Calculated properties

Task: estimate the PBEsol result for tetragonal La-Zn compound LaZn₄ [I4/mmm, No. 139].
Answer: formation energy -0.27 eV per atom
Experiment gives LaZn4 (Cmcm) a formation enthalpy of -162 kJ/mol, or -0.3358 eV/atom (powder, 298 K, solution calorimetry in liquid tin).

Task: estimate the TM result for MgCu2SiSe4 [Pmn21] (+1.2% uniaxial strain along [010]).
Answer: theoretical band gap 1.08 eV

Q: What does HSE06 give for monoclinic Li₂PbGeS₃Se [Cm, No. 8]?
A: The theoretical smallest direct gap is 3.018 eV.

Q: What does LDA give for tetragonal Nb-Pb compound Nb₂Pb [I4/mmm, No. 139]?
A: The density of states within about 0.2 eV of the Fermi level is 0.487 states/eV per atom and the mean Fermi velocity is 4.563 10⁵ m/s.

Q: What does r2SCAN give for monoclinic RbSnH₂ (rubidium tin hydride) [C2, No. 5]?
A: The lowest optical phonon at the zone centre (negative if imaginary) is 44.40 cm⁻¹, the mean electronic relative permittivity is 3.545 and the long-wavelength refractive index (mean over directions) is 1.883.

Task: estimate the PBEsol result for SbB3O6 [C2].
Answer: theoretical smallest direct gap 4.278 eV

Q: What does PBEsol give for orthorhombic BeCdSeTe [Pmm2, No. 25] (under uniaxial strain of +1% in the [001] direction) (remark: without LO-TO splitting)?
A: The highest zone-center phonon is 468 cm⁻¹.

Q: What does HSE06+BSE give for orthorhombic RbCaAuS₂ (rubidium calcium gold sulfide) [Cmme, No. 67]?
A: The binding energy of the lowest direct exciton is 0.788 eV, the energy of the lowest bright exciton is 2.978 eV and the refractive index at 589 nm with excitons is 2.309.